DFT results

Within SCAN, CuP2 in P2_1/c is found to have a lattice constant a of 5.748 Å, a lattice constant b of 4.771 Å, a lattice constant c of 7.488 Å and a cell angle β of 112.44 degrees. Measurements on CuP2 (P21/c) find a = 5.8, b = 4.806, c = 7.526 Å (X-ray diffraction, on the paper's own axes).
Within PBE, Na2ZnGe2Se6 in I4/mcm is found to have a lattice constant a of 7.993 Å and a lattice constant c of 19.084 Å. Experimentally, it has a = 7.757, c = 18.734 Å (293 K, diffraction).
Pb3BiV3O12 in Cc (on the r2SCAN structure) was studied in HISS, where its theoretical least direct gap equals 4.27 eV.
Within optB88-vdW, sigma-phase Ta2Al is found to have a volume of 17.1 Å³/atom.
Within OFR2, V2GeC in P63/mmc is found to have a volume of 11.6 Å³/atom.
hexagonal TaB2 was studied in PBE, where its bulk modulus equals 305 GPa. Measurements on it find a bulk modulus of 336.3 GPa (AlB2-type hexagonal, powder, equation of state from high-pressure X-ray diffraction).
CsB3O5 in P2_12_12_1 was studied in rev-vdW-DF2, where its formation energy equals -2.53 eV/atom.
SbO2 in Pna2_1 was studied in r2SCAN, where its formation energy equals -1.50 eV/atom. As measured, it has a formation enthalpy of -907.5 kJ/mol for Sb2O4 (cervantite, 298.15 K).
Zn4Si2O7(OH)2·H2O in Imm2 was studied in BLYP, where its bulk modulus equals 75 GPa. Experiment gives it a bulk modulus of 74 GPa (orthorhombic hemimorphite, Brillouin spectroscopy).
alpha-MgH2 in P42/mnm (on the r2SCAN structure) was studied in RPA, where its formation energy equals -0.29 eV/atom. Measurements on MgH2 (P42/mnm) find a formation enthalpy of -75.3 kJ/mol (298.15 K).
rock-salt AgF in Fm-3m was studied in r2SCAN0, where its TO phonon at Γ equals 187 cm⁻¹. In the lab, it shows a zone-centre TO phonon of 5.1 THz (NaCl structure).
Within PBEsol-1/2, Zn3As2 in P42/nmc (on the r2SCAN structure) is found to have a theoretical band gap of 0.82 eV. When Zn3As2 (α) is measured, the band gap is 0.93 eV (298 K).